Simulation summary

[HSE06+D3(BJ)] triclinic C5H8BrIN2OTe [P-1] (remark: doubtful): electron effective mass m* = 4.26 m0
[HSE06 hybrid DFT] monoclinic Cr2Cu2O7 [C2/m]: calculated energy band gap = 0.52 eV
[LAK] rhombohedral Mg4O7Zn3 [R-3m]: calculated min. direct gap = 3.376 eV
[r2SCAN meta-GGA] trigonal AlGaN2 [P-3m1]: bulk modulus = 260 GPa
[DFT (PBEsol)] TaCo4Al3 [P4/mmm]: near-Fermi-level density of states (DOS, window half-width ≈ 0.2 eV) = 0.434 states/eV per atom
[rigid-ion Morse (force field)] CsCl-type CaO, under 6 GPa: mean atomic volume = 11.5 Å3/atom [experiment: CaO (Fm-3m) at ambient pressure: volume 13.94 Å³/atom (298 K, diffraction)]
[HSE06 hybrid DFT] CoPSe [P21/c], -1.2% biaxial strain in the (100) plane: calculated min. direct gap = 1.580 eV, strain energy per atom = 5.137 meV/atom, avg. in-plane stress (+ = tension) = -4.652 GPa
[MACE-MPA-0 (machine-learned potential)] TiV2Fe [Immm]: formation energy = -0.16 eV atom⁻¹
[DFT (PBEsol)] ilmenite-type O3SiZn [R-3], ε_[0001] = +3.6%, uniaxial: mean atomic volume = 9.3 Å3/atom [experiment: unstrained O3SiZn (C2/c): volume 11.05 Å³/atom (diffraction)]
[DFT-LDA] cubic CuTa [Pm-3m] (remark: doubtful): average v_F = 3.800 10⁵ m/s
[PET-OMat-S (machine-learned potential)] orthorhombic Cu2V [Immm]: bulk modulus = 160 GPa
[BEEF-vdW] hexagonal MoS2SnTe2 [P-6m2] (remark: without LO-TO splitting): top zone-centre optical mode = 334 1/cm
[rSCAN] trigonal CoCuF6Rh [P312] (remark: doubtful: it includes the strain energy of another functional's geometry): formation energy = -1.75 eV atom⁻¹
[DFT (PBEsol)] rhombohedral Ni3RuSi5V3 [R3m]: magnetization M = 0.03 μB/atom
[DFT (PBEsol)] Ni2AgCuSn4 [P-3m1]: near-Fermi-level density of states (DOS, window half-width ≈ 0.2 eV) = 0.408 states/eV per atom, G_H = 39.32 GPa, polycrystalline Young's modulus (Hill) = 104.8 GPa, stiffness matrix element C11 = 142.9 GPa, stiffness matrix element C12 = 91.41 GPa, stiffness matrix element C13 = 76.20 GPa
[r2SCAN meta-GGA] MgCd4S3Se2 [C2/m]: mean atomic volume = 20.9 Å3/atom